{"formula": "TaZr3", "sg": "Pmm2", "xc": "SOGGA", "DOS near EF (about ±0.2 eV) [states/eV per atom]": 1.122, "Fermi-surface average of vF [10⁵ m/s]": 3.416}
{"formula": "Li2ZnSnSeTe3", "sg": "Cm", "xc": "vdW-DF2", "calculated bandgap energy [eV]": 0.21}
{"formula": "SrZn2TeO6", "sg": "R-3", "xc": "r2SCAN meta-GGA", "lowest Γ-point phonon frequency excluding acoustic modes (imaginary reported as negative) [cm-1]": 101.6, "mean electronic dielectric constant ε∞": 3.306, "mean long-wavelength refractive index": 1.818, "extraordinary minus ordinary refractive index": -0.172}
{"formula": "tetragonal WIrO4", "sg": "I41md", "xc": "SOGGA", "DOS near EF (about ±0.4 eV) [states/eV per atom]": 0.473, "maximum local spin moment [μB]": 0.000}
{"formula": "trigonal InGeSb", "sg": "P3m1", "xc": "revTPSS", "calculated bandgap energy [eV]": 0.00}
{"formula": "LiRuAs", "sg": "P-62m", "xc": "DFT-LDA", "formation energy per atom [eV per atom]": -0.40}
{"formula": "rhombohedral Mg7Se6Te", "sg": "R3m", "xc": "DFT-LDA", "harmonic mean of the directional hole effective masses [m_e]": 0.459}
{"formula": "cubic RuScBa2O6", "sg": "Fm-3m", "xc": "DFT (PBEsol)", "remark": "not the ground state", "density [g cm⁻³]": 6.503, "⟨dNN⟩ [angstrom]": 2.148, "lattice parameter a [angstrom]": 8.081, "avg. NN distance at the Sc site (6 neighbors) [angstrom]": 2.087, "lab value": "a = 8.121 Å (powder, combined neutron and synchrotron X-ray Rietveld refinement)"}
{"formula": "YPd2Al3", "sg": "P6/mmm", "case": "+3% biaxial strain in the (10-10) plane, other dimensions held", "xc": "HISS", "remark": "without LO-TO splitting", "highest optical phonon frequency at Γ [cm-1]": 407}
{"formula": "tetragonal ordered Pt4CuZn0.5Hg0.5", "sg": "I4/mmm", "xc": "DFT-LDA", "remark": "doubtful: it includes the strain energy of another functional's geometry", "formation energy per atom [eV per atom]": -0.11}
{"formula": "cubic Tl2PdF6", "sg": "Fm-3m", "case": "-1.5% [110] uniaxial strain", "xc": "DFT-LDA", "average volume per atom [Å³/atom]": 15.4}
{"formula": "Sr2Fe2OSe2F2", "sg": "I4/mmm", "xc": "MACE-MPA-0 (machine-learned potential)", "lowest Γ-point phonon frequency excluding acoustic modes (imaginary reported as negative) [cm-1]": 63.43}
{"formula": "orthorhombic TiGeO4", "sg": "Cmmm", "xc": "rigid-ion Morse (force field)", "average volume per atom [Å³/atom]": 9.9}
{"formula": "tetragonal ZnPt4Ge2", "sg": "P4/mmm", "xc": "DFT (PBEsol)", "B0 [GPa]": 189}
{"formula": "epsilon-Co3N", "xc": "r2SCAN+rVV10", "average volume per atom [Å³/atom]": 9.4}
{"formula": "In6As2PSb3", "sg": "C2/m", "xc": "DFT (PBEsol)", "average volume per atom [Å³/atom]": 24.6}
{"formula": "tetragonal ordered IrIn0.5Ga0.5", "sg": "P4/mmm", "xc": "MACE-MPA-0 (machine-learned potential)", "elastic stiffness coefficient c44 [GPa]": 63.48, "Hill-averaged Poisson ratio": 0.358, "longitudinal acoustic velocity (polycrystalline average) [km s⁻¹]": 4.427, "polycrystalline transverse sound velocity [km s⁻¹]": 2.082, "θD^el [K]": 279.0}
{"formula": "Ti3Pt3Pb2Si", "sg": "P3m1", "xc": "DFT (PBEsol)", "remark": "doubtful", "mean electronic dielectric constant ε∞": 21.98, "average κL at 300 K [W/m-K]": 7.831, "300 K lattice thermal conductivity (LTC) transverse to the c axis [W/m-K]": 8.422, "c-axis lattice thermal conductivity at 300 K [W/m-K]": 6.650, "isotropic average of the lattice thermal conductivity tensor at 300 K in the absence of isotopic disorder [W/m-K]": 7.878, "mean long-wavelength refractive index": 4.688}
{"formula": "tetragonal Al2GaP2Sb", "sg": "I-4m2", "case": "(001) plane strained biaxially by +2%", "xc": "PET-OMat-S (machine-learned potential)", "average κL at 300 K [W/m-K]": 22.40, "300 K lattice thermal conductivity (LTC) transverse to the c axis [W/m-K]": 27.02, "isotropic average of the lattice thermal conductivity tensor at 300 K in the absence of isotopic disorder [W/m-K]": 22.96}
{"formula": "rhombohedral LiNaKAs", "sg": "R3m", "xc": "r2SCAN meta-GGA", "average volume per atom [Å³/atom]": 28.1}
{"formula": "TaNi", "sg": "P4/nmm", "case": "+1.5% biaxial strain in the (001) plane, other dimensions held", "xc": "PET-MAD-S 1.6 (machine-learned potential)", "lowest Γ-point phonon frequency excluding acoustic modes (imaginary reported as negative) [cm-1]": 128.4}
{"formula": "AgGaGeSe4", "sg": "I-4", "case": "+2.4% uniaxial strain along [100]", "xc": "DFT (PBEsol)", "elastic strain energy [meV atom⁻¹]": 1.436, "tension-positive uniaxial stress [GPa]": 0.793}
{"formula": "rhombohedral HfSeH2", "sg": "R3m", "xc": "DFT (PBEsol)", "remark": "doubtful", "harmonic mean of the directional hole effective masses [m_e]": 0.599}
{"formula": "tetragonal Mn3Ta2Ti", "sg": "P4/mmm", "xc": "DFT (PBEsol)", "lowest Γ-point phonon frequency excluding acoustic modes (imaginary reported as negative) [cm-1]": 81.62}
{"formula": "rhombohedral ScHBrI", "sg": "R3m", "xc": "r2SCAN+D3(BJ)", "CBM effective mass [m_e]": 1.23}
{"formula": "cubic PtMoHf2", "sg": "Fm-3m", "xc": "TM", "average volume per atom [Å³/atom]": 17.5}
{"formula": "monoclinic W2TaC2", "sg": "C2/m", "xc": "PET-OMat-S (machine-learned potential)", "highest phonon frequency at q = 0 for the cell used in the calculation [cm-1]": 685.5}
{"formula": "La2InFeO6", "sg": "R-3", "xc": "r2SCAN+rVV10", "remark": "not the ground state", "magnetic moment per atom [μB per atom]": 0.50}
{"formula": "HfNbN2", "sg": "Pmm2", "xc": "r2SCAN meta-GGA", "average volume per atom [Å³/atom]": 11.4}
{"formula": "PbSn", "sg": "R-3m", "case": "-3% uniaxial strain along [1-100], other dimensions held", "xc": "r2SCAN meta-GGA", "lowest Γ-point phonon frequency excluding acoustic modes (imaginary reported as negative) [cm-1]": 19.71}
{"formula": "monoclinic Sn4CaSe3S2", "sg": "Cm", "xc": "HSE06 hybrid DFT", "calculated bandgap energy [eV]": 0.67}
{"formula": "tetragonal TaLiNaCsS4", "sg": "I-4", "case": "under 2 GPa pressure", "xc": "r2SCAN+D3(BJ)+SOC", "average volume per atom [Å³/atom]": 25.4}